DFT results

HSE predicts that NaCu2VS4 in P-42m has a cell volume per atom of 25 Å³ per atom. DFT-LDA predicts that Mg2La2Sb2N in I4/mmm has a cell volume per atom of 23 Å³ per atom. GGA-PBEsol predicts that LiO2Cl in Cmcm has a cell volume per atom of 14 Å³ per atom. Experiment gives LiO2Cl (P42/ncm) a volume of 14.35 Å³/atom (293 K, diffraction). GGA-PBEsol gives Sn2HgBi2 in I4/mmm a cell volume per atom of 33 Å³ per atom. MS1 gives Mg4In3Cd in P4/mmm a cell volume per atom of 22 Å³ per atom. r2SCAN+D4 predicts that C6H6In2F2Se4 in P-1 (P = 1 GPa) has a cell volume per atom of 16 Å³ per atom. rVV10 gives SnHfMoS6 in P3m1 (P = 2 GPa) a cell volume per atom of 21 Å³ per atom. r²SCAN gives Li4MnTe4 in I-42m a cell volume per atom of 28 Å³ per atom.